monoclinic HfZrN₂O (Cm, No. 8), (010) biaxial strain, ε_∥ = +4.5%, ε_⊥ = 0 by PBEsol -> computed smallest direct gap 1.978 eV
cuprite Cu₂O by HSE06 -> computed smallest direct gap 1.985 eV; vs experiment: band gap 2.1 eV (direct)
Sn₃MgO₄, nanosheet, ε_biax = -0.75% in plane by TPSS -> computed smallest direct gap 2.948 eV
tetragonal CsLi₂CuO₂ (I4/mmm, No. 139) by PBEsol -> computed smallest direct gap 2.418 eV
zincblende BP (F4̄3m, No. 216), uniaxial strain ε = -4.5% along [111] by GW (G₀W₀@PBE) -> computed smallest direct gap 3.766 eV; vs experiment: BP (F-43m): smallest direct gap 4.25 eV (film, photo- and electroreflectance)
rhombohedral BiAs₃Se₂Te₄ (R3m, No. 160) by optB88-vdW -> computed smallest direct gap 0.189 eV
rhombohedral Pb₃ZnS₄ (R3̄m, No. 166), same cell size and shape as Pb₃ZnSe₄ by PBEsol -> computed smallest direct gap 0.487 eV
TiSi3O8 (C2/m), on the lattice of GeSi3O8 by PBE -> computed smallest direct gap 1.788 eV
rhombohedral Y₂Sc₄InN₇ (R3m, No. 160) by LAK -> computed smallest direct gap 1.569 eV
hexagonal BN, uniaxial strain ε = +1% along [11̄00] by GW (G₀W₀@LDA) -> computed smallest direct gap 4.910 eV; vs experiment: BN (hexagonal layered, P63/mmc): smallest direct gap 6.36 eV (film, 300 K, photocurrent excitation spectroscopy)
SnBiSbSe₄, nanosheet by r2SCAN -> computed smallest direct gap 0.979 eV
tetragonal KMgScN₂ (P4̄m2, No. 115), uniaxial strain ε = +2.4% along [001] by PBEsol -> computed smallest direct gap 2.336 eV
monoclinic YScSi₂O₇ (C2, No. 5), (001) biaxial strain, ε = -1% by PBE -> computed smallest direct gap 4.852 eV
SnWS5 (C2) by HSE06@PBE -> computed smallest direct gap 0.793 eV
tetragonal Tl₁₂NFBr₈ (P4/m, No. 83) by PW91 -> computed smallest direct gap 1.036 eV
InAlP2 (P3m1) by PBE0@PBE -> computed smallest direct gap 3.059 eV; vs experiment: In0.5Al0.5P (zincblende random alloy, F-43m): smallest direct gap 2.6 eV (film, low-temperature optical absorption)
trigonal PbNbAsO₆ (P312, No. 149) by PW91 -> computed smallest direct gap 1.256 eV
monoclinic MgCdZn₂O₄ (Pm, No. 6), (001) biaxial strain, ε = -0.8% by HSE06@PBE -> computed smallest direct gap 2.255 eV
orthorhombic Ta₂O₅ (Pmm2, No. 25) by PBE -> computed smallest direct gap 2.622 eV; vs experiment: Ta2O5 (Amm2): band gap 4.0 eV (powder, diffuse reflectance)
WMoSe₄, nanosheet, ε_biax = +2% in plane by PBE+SOC -> computed smallest direct gap 1.082 eV
rhombohedral RbLiTa₂O₆ (R3, No. 146), same cell size and shape as KLiTa₂O₆ by HSE06@PBE -> computed smallest direct gap 4.409 eV
A-type Lu₂O₃ (P3̄m1, No. 164), same cell size and shape as Y₂O₃ by rSCAN -> computed smallest direct gap 4.322 eV; vs experiment: unstrained Lu2O3 (Ia-3): band gap 5.79 eV (optical spectra)
ZnCdP2S6, sheet, +2% biaxial strain in its plane by PBE -> computed smallest direct gap 2.216 eV
rhombohedral Bi₃AlO₆ (R3, No. 146), (0001) biaxial strain, ε = +3% by PBE0@PBE -> computed smallest direct gap 4.081 eV
InGa2AlO6 (R3) by PBE0@PBE -> computed smallest direct gap 5.236 eV
orthorhombic HfSnO₄ (Cmmm, No. 65), under uniaxial strain of +2.4% in the [100] direction, other dimensions fixed by optB88-vdW -> computed smallest direct gap 1.903 eV
trigonal InGaN₂ (P3m1, No. 156), (0001) biaxial strain, ε = +1% by HSE06@PBE -> computed smallest direct gap 1.323 eV; vs experiment: In0.5Ga0.5N (alloy, wurtzite, P63mc): band gap 1.75 eV (film, 295 K, optical absorption)
cubic CsPbBr₃, pressure: 3 GPa by HSE06+D3(BJ) -> computed smallest direct gap 1.469 eV
orthorhombic CdZnF₄ (Cmmm, No. 65) by HSE06@PBE -> computed smallest direct gap 5.367 eV
Y3In2Al3N8 (Cm) by PW91 -> computed smallest direct gap 1.354 eV
rock-salt RbCl (Fm-3m) by GW (G₀W₀@PBE) -> computed smallest direct gap 7.758 eV; vs experiment: band gap 8.5 eV
BiInTe3, sheet by PBE -> computed smallest direct gap 1.002 eV